First-principles data

When cubic ZrIn6 in Fm-3m is calculated with r²SCAN, the density of states within about 0.2 eV of the Fermi level is 0.497 states/eV per atom.
When orthorhombic ScGe in Cmcm is calculated with GGA-PBEsol, the density of states within about 0.2 eV of the Fermi level is 0.502 states/eV per atom and the mean Fermi velocity is 4.491 10⁵ m/s.
When Ca2Au2PSb in P3m1 (at 4 GPa) is calculated with WC, the density of states within about 0.2 eV of the Fermi level is 0.053 states/eV per atom.
When tetragonal CaAl4 in I4/mmm is calculated with HSE, the density of states within about 0.2 eV of the Fermi level is 0.205 states/eV per atom.
When Ru2AlSi in Fm-3m (+1% uniaxial strain along [110], other dimensions held) is calculated with HSE, the density of states within about 0.2 eV of the Fermi level is 0.217 states/eV per atom, the mean Fermi velocity is 10.41 10⁵ m/s, the energy relative to the unstrained cell is 1.600 meV/atom and the uniaxial stress, positive in tension is 4.195 GPa.
We ran HSE on tetragonal MgCdCu in P4/nmm and found that its density of states within about 0.2 eV of the Fermi level is 0.200 states/eV per atom.
When unstrained Al (Fm-3m) is measured, the plasma energy is 14.76 eV (Drude parameter), the plasma energy is 14.8 eV, the plasma energy is 12.3 eV (Drude fit to optical data) and the product of resistivity and mean free path is 7.6 10⁻¹⁶ Ω m² (single crystal, by Fuchs' model, residual resistivity against thickness). When fcc Al (uniaxial ε_[111] = -3.6%, ε_⊥ = 0) is calculated with GGA-PBEsol, the density of states within about 0.2 eV of the Fermi level is 0.373 states/eV per atom, the mean Fermi velocity is 14.82 10⁵ m/s, the Drude plasma energy (mean over directions) is 12.41 eV, the Drude plasma energy (in the basal plane) is 12.60 eV, the Drude plasma energy (along c) is 12.02 eV and the resistivity times mean free path, ρλ (mean over directions) is 5.033 10⁻¹⁶ Ω m².
We ran PBEsol+SOC on tetragonal Hf5Pd3 in P4/mmm and found that its density of states within about 0.2 eV of the Fermi level is 0.806 states/eV per atom.
When tetragonal ZnNi2Ga in P4/mmm is calculated with LAK, the density of states within about 0.2 eV of the Fermi level is 0.497 states/eV per atom and the mean Fermi velocity is 5.016 10⁵ m/s.
We ran r²SCAN on cubic CrPdNi4 in F-43m (remark: not the ground state) and found that its density of states within about 0.2 eV of the Fermi level is 1.724 states/eV per atom, its spin polarisation near the Fermi level is -4.54 % and its largest spin moment on one atom is 3.423 μB.
We ran rev-vdW-DF2 on orthorhombic BaYZn4 in Immm (in the CaYZn4 lattice) and found that its density of states within about 0.2 eV of the Fermi level is 0.840 states/eV per atom.
When trigonal V2Fe in P-3m1 (under an applied pressure of 2.5 GPa) is calculated with r²SCAN, the density of states within about 0.2 eV of the Fermi level is 0.444 states/eV per atom.
When W2GaP in P4mm (on the lattice of W2SiP) is calculated with HSEsol, the density of states within about 0.2 eV of the Fermi level is 0.210 states/eV per atom and the mean Fermi velocity is 3.928 10⁵ m/s.
When rhombohedral Pb4SiGe3 in R3m is calculated with HSE, the density of states within about 0.2 eV of the Fermi level is 0.299 states/eV per atom.
When tetragonal ScZrSi2P2 in P4mm (in the ScZrSi2As2 lattice) is calculated with GGA-PBEsol (remark: doubtful), the density of states within about 0.2 eV of the Fermi level is 0.518 states/eV per atom.
We ran vdW-DF2 on tetragonal TaNi2Si2 in I4/mmm (in the HfNi2Si2 lattice) and found that its density of states within about 0.2 eV of the Fermi level is 0.523 states/eV per atom.
We ran optB88-vdW on trigonal IrPt2 in P-3m1 and found that its density of states within about 0.2 eV of the Fermi level is 1.648 states/eV per atom, its mean Fermi velocity is 3.755 10⁵ m/s, its Drude plasma energy (mean over directions) is 7.546 eV, its Drude plasma energy (in the basal plane) is 7.691 eV, its Drude plasma energy (along c) is 7.247 eV and its resistivity times mean free path, ρλ (mean over directions) is 4.441 10⁻¹⁶ Ω m².
We ran HSE on tetragonal RhCu2In in P4/mmm (uniaxial strain ∥ [001]: +2.4%) and found that its density of states within about 0.2 eV of the Fermi level is 0.182 states/eV per atom, its mean Fermi velocity is 8.085 10⁵ m/s, its energy relative to the unstrained cell is 3.334 meV/atom and its uniaxial stress, positive in tension is 3.369 GPa.
We ran DFT-LDA on orthorhombic CoCuSn8 in C222 (in the CuPtSn8 lattice) and found that its density of states within about 0.2 eV of the Fermi level is 0.390 states/eV per atom.
We ran MS-B86bl on LaTiPt2Ge2 in P-3m1 and found that its density of states within about 0.2 eV of the Fermi level is 0.609 states/eV per atom.
We ran SOGGA on CaRhNiPb2 in I-4m2 and found that its density of states within about 0.2 eV of the Fermi level is 0.571 states/eV per atom.
When LaAu2Si2 in I4/mmm is calculated with WC, the density of states within about 0.2 eV of the Fermi level is 0.275 states/eV per atom.
We ran r²SCAN on orthorhombic ZrAg5 in Cmmm and found that its density of states within about 0.2 eV of the Fermi level is 0.664 states/eV per atom.
We ran HSE on orthorhombic Y2AsSe in Pmmn (in the La2AsSe lattice) and found that its density of states within about 0.2 eV of the Fermi level is 0.270 states/eV per atom.
When orthorhombic TiIrCu in Cmcm (under an applied pressure of 2.5 GPa) is calculated with r²SCAN, the density of states within about 0.2 eV of the Fermi level is 0.328 states/eV per atom.
We ran DFT-LDA on tetragonal InGeGaTe3 in I4mm ((100) biaxial strain, ε = +2%) (remark: doubtful: the average over energy may be far from the value at the Fermi level itself, and can even change the other way) and found that its density of states within about 0.2 eV of the Fermi level is 0.347 states/eV per atom.
When rhombohedral Mg3Rh3In in R-3m is calculated with DFT-LDA, the density of states within about 0.2 eV of the Fermi level is 0.276 states/eV per atom.
When orthorhombic Pt3GeSi2 in C222 is calculated with HSE (remark: doubtful), the density of states within about 0.2 eV of the Fermi level is 0.289 states/eV per atom, the shear modulus (Hill average) is 19.55 GPa, the Young's modulus (Hill average) is 56.46 GPa, the Poisson's ratio (Hill average) is 0.444, the longitudinal speed of sound in a polycrystal is 3.960 km/s and the transverse speed of sound in a polycrystal is 1.257 km/s.
When cubic CrAu3 in Pm-3m is calculated with PBEsol+SOC, the density of states within about 0.2 eV of the Fermi level is 0.490 states/eV per atom, the largest spin moment on one atom is 3.695 μB and the largest orbital moment on one atom, in size is 0.038 μB.
We ran revTPSS on trigonal AlB3P2As2 in P3m1 ((0001) biaxial strain, ε = +2%) and found that its density of states within about 0.2 eV of the Fermi level is 0.093 states/eV per atom.
When rhombohedral FeSnF6 in R-3 is calculated with LDA+U (remark: doubtful: the run may have ended in a false, metastable or unconverged electronic or spin state), the density of states within about 0.2 eV of the Fermi level is 0.589 states/eV per atom and the spin polarisation near the Fermi level is -94.27 %.
We ran r²SCAN on tetragonal ScIrGa5 in P4/mmm and found that its density of states within about 0.2 eV of the Fermi level is 0.278 states/eV per atom.